Compound	Symmetry	Case	Functional	Remark	Average volume per atom [Å³/atom]	experiment
C<sub>20</sub>H<sub>14</sub>S<sub>2</sub>	P2<sub>1</sub>/c, #14	-	PET-OMat-S+D3(BJ) (machine-learned potential)	doubtful: it relaxed to a cell whose proportions differ from the given one's by over 8%	10	volume 10.11 Å³/atom (93 K, diffraction)
C<sub>14</sub>H<sub>10</sub>N<sub>4</sub>Se<sub>4</sub>	P-1, #2	-	r2SCAN+D3(BJ)	-	11	-
Ca<sub>2</sub>La<sub>2</sub>Pd<sub>2</sub>CuAg	Cm, #8	at 0.5 GPa	r2SCAN meta-GGA	-	25	-
ordered Zr<sub>0.5</sub>Ti<sub>0.5</sub>AsSe	Imm2, #44	-	r2SCAN meta-GGA	-	19	-
Sr2Cu2O5	Pbam	-1.2% uniaxial strain along [100]	HSEsol	-	12	-
ordered Mg<sub>0.25</sub>Cd<sub>0.75</sub>O	Pmmm, #47	-	PET-OMat-S (machine-learned potential)	-	13	-
Ti<sub>5</sub>Pb<sub>3</sub>	P6<sub>3</sub>/mcm, #193	-	DFT (PBEsol)	-	19	-
Sr3CaCd4O8	Pm	-	DFT (PBEsol)	-	15	-